Task: estimate the DFT-PBE result for Ta7Nb (Im-3m, No. 229) (remark: without LO-TO splitting).
Answer: highest optical phonon frequency at Γ 182 1/cm

Q: What does DFT-PBE give for In2PSb (R3m, No. 160) (on the lattice of In2PAs) (remark: doubtful: differences from other cells or methods may come from unequal k-meshes, smearings or other settings; without LO-TO splitting)?
A: The highest optical phonon frequency at Γ is 320 1/cm.

Q: What does SevenNet-0 (machine-learned potential) give for a 2D form of PtSSe (remark: without LO-TO splitting)?
A: The highest optical phonon frequency at Γ is 267 1/cm.

Task: estimate the EAM (force field) result for FeCo2PtNi4 (P-4m2, No. 115) (remark: without LO-TO splitting).
Answer: highest optical phonon frequency at Γ 307 1/cm

Task: estimate the DFT-PBEsol result for MnNi (P-6m2, No. 187) (remark: not the ground state; doubtful; without LO-TO splitting).
Answer: highest optical phonon frequency at Γ 309 1/cm

Task: estimate the DFT-PBEsol result for corundum (aluminium oxide) (at 10 GPa) (remark: without LO-TO splitting).
Answer: highest optical phonon frequency at Γ 781 1/cm
In the lab, Al2O3 (corundum, R-3c) at ambient pressure shows a highest zone-centre phonon of 751 cm⁻¹ (ceramic, Raman backscattering).

Task: estimate the PET-OMat-S (machine-learned potential) result for Li4ScNbN4 (P2/m, No. 10) (remark: without LO-TO splitting).
Answer: highest optical phonon frequency at Γ 656 1/cm

Task: estimate the PET-MAD-S 1.6 (machine-learned potential) result for Sc4GaN5 (C2/m, No. 12) (remark: without LO-TO splitting).
Answer: highest optical phonon frequency at Γ 632 1/cm

Q: What does DFT-PBEsol give for a sheet of Ge2SSe (+2% uniaxial strain along a shortest lattice vector) (remark: without LO-TO splitting)?
A: The highest optical phonon frequency at Γ is 315 1/cm.

Q: What does MACE-MPA-0 (machine-learned potential) give for aluminium arsenide (AlAs) (P6_3mc, No. 186) (on the lattice of AlP) (remark: without LO-TO splitting)?
A: The highest optical phonon frequency at Γ is 377 1/cm.
Measurements on unstrained AlAs (zinc blende, F-43m) find a highest zone-centre phonon of 363 cm⁻¹ (Raman).

Task: estimate the PET-MAD-S 1.6 (machine-learned potential) result for K4GeCS6 (P-62m, No. 189) (remark: without LO-TO splitting).
Answer: highest optical phonon frequency at Γ 903 1/cm

Task: estimate the DFT-PBE result for 2H-carborundum (P6_3mc, No. 186) (+1% uniaxial strain along [0001], other dimensions held) (remark: without LO-TO splitting).
Answer: highest optical phonon frequency at Γ 799 1/cm
In the lab, unstrained SiC (3-layer polytype, F-43m) shows a highest zone-centre phonon of 795 cm⁻¹ (Raman).

Task: estimate the GFN1-xTB (tight binding) result for Ga4InAs5 (R3m) (remark: without LO-TO splitting).
Answer: highest optical phonon frequency at Γ 256 1/cm

Q: What does SevenNet-l3i5 (machine-learned potential) give for RuIr2NbO8 (Imm2, No. 44) (remark: without LO-TO splitting)?
A: The highest optical phonon frequency at Γ is 721 1/cm.

Task: estimate the SevenNet-l3i5 (machine-learned potential) result for Na2TaNbO6 (Pmm2, No. 25) (remark: without LO-TO splitting).
Answer: highest optical phonon frequency at Γ 849 1/cm

Q: What does GFN1-xTB (tight binding) give for WMoS2Se2 (Pm, No. 6) (-3% biaxial strain in the (001) plane) (remark: doubtful: it relaxed to a cell whose proportions differ from the given one's by over 8%; without LO-TO splitting)?
A: The highest optical phonon frequency at Γ is 411 1/cm.